Q: What does PET-OMAD-S (machine-learned potential) give for the (10-10) C14 ZrAl2 surface (4.6 Å thick film)?
A: The surface energy is 1.72 J/m².

Q: What does HSEsol give for In6SbAs5 (space group P31m) (remark: doubtful: it includes the strain energy of another functional's geometry)?
A: The energy of mixing from InSb and InAs in the P63mc structure is 7.712 meV/atom.

Q: What does PBE0@PBE give for the (001) B1 KF surface (13.5 Å thick film)?
A: The calculated smallest direct gap is 7.778 eV.
In experiments on bulk KF (Fm-3m), the band gap is 10.9 eV.

Q: What does r²SCAN give for the (10-10) MgZnSe2 surface (space group R-3m) (4.4 Å thick film)?
A: The mean distance to the nearest neighbour is 2.450 Å, the distance between the film's outermost nuclei is 3.840 Å and the shortest distance between two atoms is 2.340 Å.

Q: What does DFT-LDA give for In2Ga3AlN6 (space group P3m1) (remark: doubtful: it includes the strain energy of another functional's geometry)?
A: The formation energy is -0.83 eV per atom.

Q: What does HSE give for Ni2SbPS6 (space group P31m)?
A: The largest spin moment on one atom is 1.168 μB.

Q: What does r²SCAN give for an atomically thin sheet of TlGaSSe (remark: doubtful)?
A: The ionization potential is 5.24 eV.

Q: What does PBEsol+D3(BJ) give for InGa3P3Sb (space group P1)?
A: The hole mass (harmonic mean over directions) is 0.116 m_e.

Task: estimate the PBEsol+U result for a vanadium dopant on a Ti site (site 1 of 3) in SrPb2Ti3O9 (space group P4mm) (16.7% V doping).
Answer: net spin moment of the cell 1 μB and largest spin moment on one atom 0.948 μB

Task: estimate the optB88-vdW result for SnSiGe2 (space group R3m) (remark: doubtful: it includes the strain energy of another functional's geometry).
Answer: formation energy 0.12 eV per atom

Task: estimate the HSE result for an atomically thin sheet of Hf2S3Se (space group Cm) (number of layers: 1).
Answer: calculated band gap 1.59 eV

Q: What does GGA-PBEsol give for BaSrCu4O4 (space group I-4m2)?
A: The mean electron effective mass is 0.36 electron masses.

Task: estimate the GGA-PBE result for In2S3 (space group R-3m).
Answer: calculated smallest direct gap 1.070 eV
Measurements on In2S3 (β, I41/amd) find a smallest direct gap of 2.0 eV (300 K, optical).

Q: What does DFT-LDA give for a N_{S} center (next to 3 Ta) in TaWS2Se2 (space group P3m1) (substituted fraction x = 1/8) (remark: doubtful)?
A: The density of states within about 0.4 eV of the Fermi level is 0.344 states/eV per atom.

Task: estimate the HSE06@PBE result for the (10-10) surface of wurtzite CdTe (space group P63mc) (4.0 Å film).
Answer: calculated smallest direct gap 2.370 eV
When CdTe (P63mc) is measured, the band gap is 1.47 eV (film, UV-Vis absorption).

Task: estimate the PET-OMat-S (machine-learned potential) result for the (11-20) PdTeSe surface (space group P3m1) (5.9 Å thick film).
Answer: surface energy 0.50 J/m²

Q: What does HSE give for ScAl3Ga4S12 (space group R3) (remark: doubtful: it includes the strain energy of another functional's geometry)?
A: The energy of mixing from ScGaS3 and AlGaS3 in the R3c structure is 6.987 meV/atom.

Task: estimate the GGA-PBEsol result for ThAl3 (space group P63/mmc).
Answer: elastic constant C33 157.2 GPa, elastic constant C44 75.29 GPa, highest zone-centre vibration of the computed cell 317.6 cm⁻¹, Poisson's ratio (Hill average) 0.291, longitudinal speed of sound in a polycrystal 4.885 km/s and transverse speed of sound in a polycrystal 2.651 km/s

Task: estimate the GGA-PBE result for the (110) alpha-Fe surface (9.8 Å thick film).
Answer: work function 4.60 eV
In the lab, it shows a work function of 5.05 eV (bcc, single crystal, (110) face).

Q: What does r²SCAN give for an atomically thin sheet of 2H-SnS2 (N = 5 layers)?
A: The electron affinity is 5.23 eV.
As measured, SnS2 (P-3m1) has an electron affinity of 4.2 eV.

Task: estimate the GGA-PBEsol result for a C_{As} center (4-fold site) in RbCd4As3 (space group R-3m) (16.7% C doping).
Answer: lattice constant a 4.349 Å, lattice constant c 36.84 Å, mean distance from the doped site to its 4 nearest neighbours 2.445 Å and change in volume per atom -4.869 %

Q: What does PBE+D3(BJ) give for a sheet of ZrSeTe (space group P3m1) (1 layer)?
A: The density of states within about 0.2 eV of the Fermi level is 0.268 states/eV per atom.

Task: estimate the GGA-PBE result for ScGaO3 (space group R3c).
Answer: calculated band gap 3.62 eV

Q: What does PBEsol+D3(BJ) give for the (0001) Na surface (space group P63/mmc) (6.2 Å thick film)?
A: The work function is 3.00 eV.
Measurements on Na (bcc, Im-3m) find a work function of 2.75 eV.

Task: estimate the PBEsol+D3(BJ) result for the (0001) surface plane of low quartz (SiO2) (7.4 Å thick film).
Answer: electron affinity 5.05 eV
Measurements on SiO2 (amorphous) find an electron affinity of 0.9 eV (298 K).

Q: What does optB88-vdW give for the (11-20) AuCu3OS surface (space group R3m) (13.1 Å thick film)?
A: The ionization potential is 5.42 eV.

Q: What does PET-OMAD-S (machine-learned potential) give for W2MoSi6 (space group C222)?
A: The shear modulus (Hill average) is 134.9 GPa, the Young's modulus (Hill average) is 333.4 GPa, the Poisson's ratio (Hill average) is 0.236, the longitudinal speed of sound in a polycrystal is 6.668 km/s, the transverse speed of sound in a polycrystal is 3.919 km/s and the elastic Debye temperature is 546.1 K.

Task: estimate the GGA-PBEsol result for the (001) rock-salt PbTe surface (space group Fm-3m) (9.7 Å thick film).
Answer: mean distance to the nearest neighbour 3.128 Å, distance between the film's outermost nuclei 6.362 Å and shortest distance between two atoms 3.075 Å

Task: estimate the PET-OMAD-S (machine-learned potential) result for CaZrBi2 (space group R-3m).
Answer: elastic constant C44 42.72 GPa, Poisson's ratio (Hill average) 0.298, longitudinal speed of sound in a polycrystal 3.344 km/s, transverse speed of sound in a polycrystal 1.794 km/s and elastic Debye temperature 194.3 K

Q: What does HSE03 give for an atomically thin sheet of orthorhombic GeS (N = 2 layers)?
A: The calculated smallest direct gap is 1.941 eV.
In the lab, bulk GeS (Pnma) shows a smallest direct gap of 1.6 eV (single crystal, room-temperature absorption).

Task: estimate the HSE06@PBE result for the (10-10) cinnabar-type HgTe surface (5.5 Å thick film).
Answer: ionization potential 4.76 eV
In the lab, HgTe (F-43m) shows an ionisation energy of 5.5 eV (photoelectric threshold).

Task: estimate the HSE06@PBE result for TeO3 (space group Pnma).
Answer: calculated band gap 2.42 eV
Experiment gives TeO3 (R-3c) a band gap of 3.1 eV (reanalysis of a published diffuse reflectance spectrum).